Calculated properties

| Formula | Space group | experiment | Theory | Remark | Result |
|---|---|---|---|---|---|
| Ag2MnTeO6 | R3 | - | HSE06 | - | theoretical minimum vertical gap between the valence and conduction bands 2.59 eV; theoretical band gap with SOC 2.44 eV |
| Ag6SnBi | Pmm2 | - | r2SCAN | - | electronic density of states at the Fermi level N(EF) 0.25 per eV per atom |
| FLaSe₂ | Pm | - | r2SCAN+rVV10 | - | theoretical minimum vertical gap between the valence and conduction bands 0.70 eV |
| Co₉La₂Zr | R3̄m | - | r2SCAN | - | partial DOS of La 5d states at EF per eV and La atom 0.41; partial DOS of La 4f states at EF per eV and La atom 0.11; partial DOS of Zr 4d states at EF per eV and Zr atom 0.66; partial DOS of Co 3d states at EF per eV and Co atom 0.94 |
| La₄N₂Zn | Cmcm | - | r2SCAN | - | main component Vzz of the EFG tensor at N 1.23 ×10²¹ V/m²; asymmetry parameter of the electric field gradient at N 0.42; absolute value of the nuclear quadrupole coupling constant of nitrogen 0.609 MHz; max. NQR freq. (N) 0.521 MHz |
| TiVC | P3m1 | - | r2SCAN | - | electronic density of states at the Fermi level N(EF) 0.62 per eV per atom |
| Br₆GaHfLi | P3̄1c | - | r2SCAN+rVV10 shifted to the HSE06 gap | - | refractive index at 589 nm (E ⊥ c) 2.20; nc(589 nm) 2.24 |
| La3Cu3Zn8 | Immm | - | r2SCAN | - | optical absorption per unit volume of a small spherical particle in water between 400 and 700 nm 19 μm²/μm³; optical absorption per unit volume of a small spherical particle in water between 700 and 1350 nm 4.2 μm²/μm³ |
| Ba₂InZn₃ | Fmmm | - | r2SCAN | - | atomic volume 30.4 A^3/atom |
| Bi2Cu2InO4Te2 | I4/mmm | - | r2SCAN+rVV10 | - | average atomic basin volume of bismuth from Bader analysis 20.5 Å³; average atomic basin volume of copper from Bader analysis 13.4 Å³; average atomic basin volume of indium from Bader analysis 11.8 Å³; average atomic basin volume of oxygen from Bader analysis 12.8 Å³; average atomic basin volume of tellurium from Bader analysis 31.7 Å³ |
| MnNaO₇P₂ | P2₁ | - | r2SCAN+U | - | absolute value of the nuclear quadrupole coupling constant of manganese 36.2 MHz; max. NQR freq. (Mn) 10.8 MHz |
| CuTi₄Zn₅ | P4/mmm | - | r2SCAN | - | volume scaling exponent of the magnetic moment 0.83; modulus of hydrostatic compression 118 GPa |
| OTeTl₄ | P2₁/m | - | r2SCAN+rVV10 | - | electronic density of states at the Fermi level N(EF) 0.018 per eV per atom |
| C₁₉H₁₇NO₃ | P1̄ | volume 9.63 Å³/atom (296 K, diffraction) | r2SCAN+rVV10 | - | atomic volume 9.1 A^3/atom |
| CsF₆IrLi | P312 | - | r2SCAN shifted to the HSE06 gap | - | refractive index at 589 nm (E ⊥ c) 1.58; nc(589 nm) 1.54 |
| Ca₂CuP₃Zn₂ | P6₃/mmc | - | r2SCAN | - | absolute value of the nuclear quadrupole coupling constant of copper 59.3 MHz; max. NQR freq. (Cu) 29.7 MHz; main component Vzz of the EFG tensor at Zn 1.67 ×10²¹ V/m²; asymmetry parameter of the electric field gradient at Zn 0.00; absolute value of the nuclear quadrupole coupling constant of zinc 4.94 MHz; max. NQR freq. (Zn) 1.48 MHz |
| HfMnPtRh | I4̄m2 | - | r2SCAN | - | n(Hf 5d) per atom summed over filled states 3.0; band center ε_5d − EF of occupied Hf states -3.53 eV; n(Mn 3d) per atom summed over filled states 5.4; band center ε_3d − EF of occupied Mn states -3.48 eV; n(Rh 4d) per atom summed over filled states 8.4; band center ε_4d − EF of occupied Rh states -2.89 eV |
| MgRh₄SnZn₂ | R3̄m | - | r2SCAN | - | shear modulus μ 82.1 GPa; Young's modulus 213 GPa; lateral contraction ratio ν 0.30; volumetric mass density 9.85 g/cm3; modulus of hydrostatic compression 173 GPa; elastic anisotropy index Aᵁ 0.22 |
| As₂YbZn₂ | P3̄m1 | - | r2SCAN | - | K/μ 1.75; longitudinal wave velocity 4.04 km/s; sound velocity vT (shear mode) 2.30 km/s; mean sound velocity vm 2.55 km/s; Debye characteristic temperature 278 K; minimum phonon thermal conductivity 0.64 W/mK |
| MoVW₄ | C2/m | - | r2SCAN | - | bandwidth of hyperbolic dispersion 0.00 eV; average interband dielectric loss factor ε″ over the 800–2500 nm band 30 |
| AsCe₂I₂ | P3̄m1 | - | r2SCAN+rVV10 | - | theoretical band gap with SOC 0.00 eV |
| Al₂GaLa₂ | C2/m | - | r2SCAN | - | electronic density of states at the Fermi level N(EF) 0.63 per eV per atom |
| NaBiGeO4 | Pnma | - | r2SCAN | - | n(Bi 6s) per atom summed over filled states 1.8; Bi 6s-band center vs. VBM (occupied states) -8.15 eV; n(Bi 6p) per atom summed over filled states 1.3; Bi 6p-band center vs. VBM (occupied states) -3.80 eV; n(Ge 4s) per atom summed over filled states 0.5; Ge 4s-band center vs. VBM (occupied states) -6.90 eV |
| Cu12ZnGe3 | P4/mmm | - | r2SCAN | - | average atomic basin volume of copper from Bader analysis 11.7 Å³; average atomic basin volume of zinc from Bader analysis 11.8 Å³; average atomic basin volume of germanium from Bader analysis 14.8 Å³ |
| Ag₅O₅Sb | C2/m | - | r2SCAN | elastically unstable | stiffness matrix element C44 10.2 GPa; stiffness matrix element C55 5.2 GPa; stiffness matrix element C66 -3.8 GPa; stiffness matrix element C15 -6.5 GPa; stiffness matrix element C25 -2.2 GPa; stiffness matrix element C35 -12.3 GPa |
| GeRh₂Sc | Cmcm | - | r2SCAN | - | intraband plasma frequency 3.92 eV; √⟨v_F²⟩ 4.42 ×10⁵ m/s; ρ·λ 15.5 ×10⁻¹⁶ Ω m²; ħω_p,min 3.48 eV; ħω_p (max) 4.25 eV; ρ × λ (best axis) 13.6 ×10⁻¹⁶ Ω m² |
| Cs2RbGaBr4 | Imma | - | r2SCAN+rVV10 | - | hole mass along the b-axis 2.8 m_0; hole effective mass along a 2.8 m_0; mh* along c 3.2 m_0 |
| LaRu2Si2 | I4/mmm | Debye temperature 320 K (polycrystal, calorimetric, low-temperature specific heat) | r2SCAN | metallic, and in good metals electrons carry most of the heat | electron thermal conductivity ke at 300 K (WF law) 44 W/mK; K/μ 1.58; longitudinal wave velocity 5.60 km/s; sound velocity vT (shear mode) 3.28 km/s; mean sound velocity vm 3.64 km/s; Debye characteristic temperature 414 K; minimum phonon thermal conductivity 0.99 W/mK |
| Cs₂Li₂O₄Pu | C2/m | - | r2SCAN+U | - | energy above the convex hull 0.0 meV atom⁻¹; volumetric mass density 6.55 g/cm3 |
| C₇H₁₆N₂O | P2₁2₁2 | - | r2SCAN+rVV10 | - | ΔHf -0.28 eV per atom |
| As₂Ho₂Ni | P6₃/mmc | - | r2SCAN | - | bandwidth of hyperbolic dispersion 0.14 eV; average interband dielectric loss factor ε″ over the 800–2500 nm band 14 |
| Au₅Cu | C2/m | - | r2SCAN | - | n(Cu 3d) per atom summed over filled states 9.8; band center ε_3d − EF of occupied Cu states -2.33 eV; n(Au 5d) per atom summed over filled states 9.8; band center ε_5d − EF of occupied Au states -4.42 eV |